Computed values

Measurements on ZrCd3 (P4/mmm) find a volume of 20.99 Å³/atom (diffraction). According to PBEsol, the Zr-Cd compound ZrCd3 in Pm-3m, no. 221 has a volume of 20.5 A^3/atom.

According to PBEsol, the Fe-Pd-Pt-Ni compound Fe2Pd3Pt2Ni in Pmm2, no. 25 (remark: doubtful) has a N(E) within ~0.2 eV of EF of 0.979 states/eV per atom.